Simulation summary

Q: What does r2SCAN give for Fe7CoN2 (space group No. 139) (remark: without LO-TO splitting)?
A: The ω_max(Γ) is 761 1/cm.

Q: What does r2SCAN give for Ti2AgCu (space group No. 99) (cell parameters taken from Hf2AgCu) (remark: without LO-TO splitting)?
A: The ω_max(Γ) is 244 1/cm.

Q: What does r2SCAN give for NaSrIrH6 (space group No. 156) (remark: without LO-TO splitting)?
A: The ω_max(Γ) is 2066 1/cm.

Task: estimate the MACE-MPA-0 (machine-learned potential) result for IrIn2 (space group C2/m) (+1.5% biaxial strain in the (001) plane) (remark: without LO-TO splitting).
Answer: ω_max(Γ) 160 1/cm

Q: What does PET-OMat-S (machine-learned potential) give for AuAl (space group No. 187) (remark: without LO-TO splitting)?
A: The ω_max(Γ) is 223 1/cm.

Q: What does PBEsol give for NaLuP2O6 (space group No. 146) (remark: without LO-TO splitting)?
A: The ω_max(Γ) is 1211 1/cm.

Q: What does PBEsol give for Sr3FeCu2O6 (space group No. 12) (remark: without LO-TO splitting)?
A: The ω_max(Γ) is 560 1/cm.

Task: estimate the r2SCAN result for Mg2Hg5S7 (space group R3m) (+3% shear strain between [0001] and [1-100]) (remark: without LO-TO splitting).
Answer: ω_max(Γ) 376 1/cm

Q: What does PBEsol give for BaPtWO6 (space group P312) (remark: without LO-TO splitting)?
A: The ω_max(Γ) is 743 1/cm.

Task: estimate the HSE06 result for VAu (space group No. 51) (remark: without LO-TO splitting).
Answer: ω_max(Γ) 250 1/cm

Q: What does PET-OMAD-S (machine-learned potential) give for chalcopyrite AgAlS2 (space group I-42d) (+1.2% biaxial strain in the (001) plane) (remark: without LO-TO splitting)?
A: The ω_max(Γ) is 427 1/cm.

Task: estimate the PBEsol result for Pb3Sc4O9 (space group R-3) (remark: without LO-TO splitting).
Answer: ω_max(Γ) 726 1/cm

Q: What does PBEsol+D3(BJ) give for AgCl (space group P63/mmc) (remark: without LO-TO splitting)?
A: The ω_max(Γ) is 244 1/cm.
Experimentally, AgCl (Fm-3m) has a highest zone-centre phonon of 105 cm⁻¹ (290 K, far-infrared reflection).

Q: What does MACE-MPA-0 (machine-learned potential) give for IrRu (space group No. 221) (remark: without LO-TO splitting)?
A: The ω_max(Γ) is 116 1/cm.